formula	space group	theory	average volume per atom [Å³/atom]	measured
Ni4CoGeO8	F-43m	r²SCAN+U	9.9	-
Nb12Ge3Sb	Fm-3	DFT (r2SCAN)	17.4	-
intermetallic V2MnFe5	P4/mmm	DFT (r2SCAN)	12.2	-
Ge2ON2	Cmc21	DFT (r2SCAN)	13.8	volume 13.68 Å³/atom (diffraction)
intermetallic LaRhPdSn2	P21/m	DFT (r2SCAN)	22.4	-
Sc2Te2Se	R-3m	r²SCAN+rVV10	27.5	-
TlBa6Zr6SbO21	R-3	DFT (r2SCAN)	14.6	-
Y2ScN2Cl	P63/mmc	DFT (r2SCAN)	15.8	-